Simulation summary

## tetragonal magnesium manganese telluride (MgMnTe2) (No. 115)
Boltzmann equation in the hybrid HSE06 results
coherence fraction κ_C/κ_L at room temperature (HSE06, BTE): 0.42 %
average phonon linewidth-to-frequency ratio at room temperature from the Boltzmann transport equation with HSE06: 0.99 %

## rhombohedral calcium palladium oxide (Ca4PdO6) (No. 167)
Boltzmann equation in the hybrid HSE06 results
coherence fraction κ_C/κ_L at room temperature (HSE06, BTE): 15.48 %
κ_ph anisotropy ratio (max/min, 300 K, HSE06-BTE): 1.58
smallest eigenvalue of the HSE06 κ_l tensor at room temperature: 3.17 W/m·K
average phonon linewidth-to-frequency ratio at room temperature from the Boltzmann transport equation with HSE06: 2.23 %
average κ_L at room temperature (HSE06, BTE): 3.79 W/m·K

## tetragonal zinc beryllium selenide (ZnBeSe2) (No. 122)
Boltzmann equation in the hybrid HSE06 results
coherence fraction κ_C/κ_L at room temperature (HSE06, BTE): 0.93 %
κ_ph anisotropy ratio (max/min, 300 K, HSE06-BTE): 1.01
phonon thermal conductivity κ_ph in the direction where it is lowest, from the Boltzmann equation with HSE06 at room temperature: 17.92 W/m·K
average phonon linewidth-to-frequency ratio at room temperature from the Boltzmann transport equation with HSE06: 0.53 %
Tr(κ_ph)/3 at room temperature at the HSE06 level: 18.0 W/m·K

## monoclinic Cu2In2SeS3 (No. 5)
Boltzmann equation in the hybrid HSE06 results
coherence fraction κ_C/κ_L at room temperature (HSE06, BTE): 1.60 %
HSE06 anisotropy ratio (max/min) of the lattice thermal conductivity at room temperature: 1.25
smallest eigenvalue of the HSE06 κ_l tensor at room temperature: 6.25 W/m·K
mean phonon Γ/ω (HSE06, 300 K): 2.7 %
average κ_L at room temperature (HSE06, BTE): 6.89 W/m·K

## tetragonal Ag2HgGeTe4 (No. 82)
Boltzmann equation in the hybrid HSE06 results
coherence fraction κ_C/κ_L at room temperature (HSE06, BTE): 10.00 %
κ_ph anisotropy ratio (max/min, 300 K, HSE06-BTE): 1.04
phonon thermal conductivity κ_ph in the direction where it is lowest, from the Boltzmann equation with HSE06 at room temperature: 0.77 W/m·K
average phonon linewidth-to-frequency ratio at room temperature from the Boltzmann transport equation with HSE06: 5.80 %
Tr(κ_ph)/3 at room temperature at the HSE06 level: 0.80 W/m·K

## tetragonal manganese gallium sulfide (MnGa2S4) (No. 82)
Boltzmann equation in the hybrid HSE06 results
coherence fraction κ_C/κ_L at room temperature (HSE06, BTE): 0.58 %
average phonon linewidth-to-frequency ratio at room temperature from the Boltzmann transport equation with HSE06: 0.95 %

## ilmenite-type ZnTiO3 (No. 148)
Boltzmann equation in the hybrid HSE06 results
coherence fraction κ_C/κ_L at room temperature (HSE06, BTE): 10.88 %
HSE06 anisotropy ratio (max/min) of the lattice thermal conductivity at room temperature: 1.29
smallest eigenvalue of the HSE06 κ_l tensor at room temperature: 4.62 W/m·K
mean phonon Γ/ω (HSE06, 300 K): 3.5 %
average κ_L at room temperature (HSE06, BTE): 5.53 W/m·K

## monoclinic Cu2In2Se3S (No. 5)
Boltzmann equation in the hybrid HSE06 results
coherence fraction κ_C/κ_L at room temperature (HSE06, BTE): 1.87 %
HSE06 anisotropy ratio (max/min) of the lattice thermal conductivity at room temperature: 1.12
smallest eigenvalue of the HSE06 κ_l tensor at room temperature: 5.26 W/m·K
mean phonon Γ/ω (HSE06, 300 K): 3.1 %
average κ_L at room temperature (HSE06, BTE): 5.52 W/m·K

## gamma-LiBO2
Boltzmann equation in the hybrid HSE06 results
coherence fraction κ_C/κ_L at room temperature (HSE06, BTE): 1.35 %
HSE06 anisotropy ratio (max/min) of the lattice thermal conductivity at room temperature: 1.07
smallest eigenvalue of the HSE06 κ_l tensor at room temperature: 35.88 W/m·K
mean phonon Γ/ω (HSE06, 300 K): 0.8 %
average κ_L at room temperature (HSE06, BTE): 36.66 W/m·K

## orthorhombic barium niobium oxide (BaNb2O6) (No. 55)
Boltzmann equation in the hybrid HSE06 results
coherence fraction κ_C/κ_L at room temperature (HSE06, BTE): 21.16 %
κ_ph anisotropy ratio (max/min, 300 K, HSE06-BTE): 3.92
phonon thermal conductivity κ_ph in the direction where it is lowest, from the Boltzmann equation with HSE06 at room temperature: 1.61 W/m·K
average phonon linewidth-to-frequency ratio at room temperature from the Boltzmann transport equation with HSE06: 4.39 %
Tr(κ_ph)/3 at room temperature at the HSE06 level: 3.22 W/m·K

## monoclinic Mn(SeO3)2 (No. 14)
Boltzmann equation in the hybrid HSE06 results
coherence fraction κ_C/κ_L at room temperature (HSE06, BTE): 2.18 %
average phonon linewidth-to-frequency ratio at room temperature from the Boltzmann transport equation with HSE06: 1.16 %

## orthorhombic magnesium tin nitride (MgSnN2) (No. 33)
Boltzmann equation in the hybrid HSE06 results
coherence fraction κ_C/κ_L at room temperature (HSE06, BTE): 0.20 %
κ_ph anisotropy ratio (max/min, 300 K, HSE06-BTE): 1.09
smallest eigenvalue of the HSE06 κ_l tensor at room temperature: 44.9 W/m·K
average phonon linewidth-to-frequency ratio at room temperature from the Boltzmann transport equation with HSE06: 0.36 %
average κ_L at room temperature (HSE06, BTE): 46.68 W/m·K

## orthorhombic iron gallium oxide (FeGa2O4) (No. 74)
Boltzmann equation in the hybrid HSE06 results
coherence fraction κ_C/κ_L at room temperature (HSE06, BTE): 2.31 %
average phonon linewidth-to-frequency ratio at room temperature from the Boltzmann transport equation with HSE06: 1.60 %

## cubic ordered Mg0.25Zn0.75Se (No. 215)
Boltzmann equation in the hybrid HSE06 results
coherence fraction κ_C/κ_L at room temperature (HSE06, BTE): 2.00 %
κ_ph anisotropy ratio (max/min, 300 K, HSE06-BTE): 1.00
smallest eigenvalue of the HSE06 κ_l tensor at room temperature: 13.0 W/m·K
average phonon linewidth-to-frequency ratio at room temperature from the Boltzmann transport equation with HSE06: 0.80 %
average κ_L at room temperature (HSE06, BTE): 13.05 W/m·K

## Mg2VN3 (Cmc21)
Boltzmann equation in the hybrid HSE06 results
coherence fraction κ_C/κ_L at room temperature (HSE06, BTE): 1.03 %
κ_ph anisotropy ratio (max/min, 300 K, HSE06-BTE): 1.23
phonon thermal conductivity κ_ph in the direction where it is lowest, from the Boltzmann equation with HSE06 at room temperature: 29.67 W/m·K
average phonon linewidth-to-frequency ratio at room temperature from the Boltzmann transport equation with HSE06: 0.78 %
Tr(κ_ph)/3 at room temperature at the HSE06 level: 33.9 W/m·K

## rhombohedral cobalt aluminum oxide (CoAl3O6) (No. 146)
Boltzmann equation in the hybrid HSE06 results
coherence fraction κ_C/κ_L at room temperature (HSE06, BTE): 0.75 %
κ_ph anisotropy ratio (max/min, 300 K, HSE06-BTE): 1.07
phonon thermal conductivity κ_ph in the direction where it is lowest, from the Boltzmann equation with HSE06 at room temperature: 35.65 W/m·K
average phonon linewidth-to-frequency ratio at room temperature from the Boltzmann transport equation with HSE06: 0.59 %
Tr(κ_ph)/3 at room temperature at the HSE06 level: 36.5 W/m·K

## defect chalcopyrite CoGa2S4
Boltzmann equation in the hybrid HSE06 results
coherence fraction κ_C/κ_L at room temperature (HSE06, BTE): 0.34 %
average phonon linewidth-to-frequency ratio at room temperature from the Boltzmann transport equation with HSE06: 0.64 %

## LaY3Sc4O12 (Pm)
Boltzmann equation in the hybrid HSE06 results
coherence fraction κ_C/κ_L at room temperature (HSE06, BTE): 22.96 %
κ_ph anisotropy ratio (max/min, 300 K, HSE06-BTE): 1.20
phonon thermal conductivity κ_ph in the direction where it is lowest, from the Boltzmann equation with HSE06 at room temperature: 2.46 W/m·K
average phonon linewidth-to-frequency ratio at room temperature from the Boltzmann transport equation with HSE06: 3.88 %
average κ_L at room temperature (HSE06, BTE): 2.73 W/m·K
directionally averaged HSE06 κ_L at room temperature with 20 nm grains: 1.62 W/m·K

## CaSc2O4 (Pnma)
Boltzmann equation in the hybrid HSE06 results
coherence fraction κ_C/κ_L at room temperature (HSE06, BTE): 10.29 %
κ_ph anisotropy ratio (max/min, 300 K, HSE06-BTE): 2.39
smallest eigenvalue of the HSE06 κ_l tensor at room temperature: 4.64 W/m·K
average phonon linewidth-to-frequency ratio at room temperature from the Boltzmann transport equation with HSE06: 1.92 %
average κ_L at room temperature (HSE06, BTE): 6.80 W/m·K

## Ca3N2 (R-3c)
Boltzmann equation in the hybrid HSE06 results
coherence fraction κ_C/κ_L at room temperature (HSE06, BTE): 5.31 %
κ_ph anisotropy ratio (max/min, 300 K, HSE06-BTE): 1.18
phonon thermal conductivity κ_ph in the direction where it is lowest, from the Boltzmann equation with HSE06 at room temperature: 7.18 W/m·K
average phonon linewidth-to-frequency ratio at room temperature from the Boltzmann transport equation with HSE06: 1.93 %
average κ_L at room temperature (HSE06, BTE): 7.62 W/m·K
directionally averaged HSE06 κ_L at room temperature with 50 nm grains: 4.5 W/m·K

## monoclinic yttrium vanadium oxide (Y2VO5) (No. 15)
Boltzmann equation in the hybrid HSE06 results
coherence fraction κ_C/κ_L at room temperature (HSE06, BTE): 23.00 %
average phonon linewidth-to-frequency ratio at room temperature from the Boltzmann transport equation with HSE06: 3.04 %

## zinc-blende CdS (F-43m)
Boltzmann equation in the hybrid HSE06 results
coherence fraction κ_C/κ_L at room temperature (HSE06, BTE): 1.00 %
κ_ph anisotropy ratio (max/min, 300 K, HSE06-BTE): 1.00
phonon thermal conductivity κ_ph in the direction where it is lowest, from the Boltzmann equation with HSE06 at room temperature: 18.84 W/m·K
mean phonon Γ/ω (HSE06, 300 K): 0.7 %
average κ_L at room temperature (HSE06, BTE): 18.84 W/m·K
experiment: CdS (P63mc): thermal conductivity 16 W/(m K) (300 K)

## rhombohedral lanthanum gadolinium oxide (LaGdO2) (No. 166)
Boltzmann equation in the hybrid HSE06 results
coherence fraction κ_C/κ_L at room temperature (HSE06, BTE): 0.26 %
mean phonon Γ/ω (HSE06, 300 K): 0.8 %

## CaLa2CoO6 (R-3)
Boltzmann equation in the hybrid HSE06 results
coherence fraction κ_C/κ_L at room temperature (HSE06, BTE): 17.28 %
average phonon linewidth-to-frequency ratio at room temperature from the Boltzmann transport equation with HSE06: 4.07 %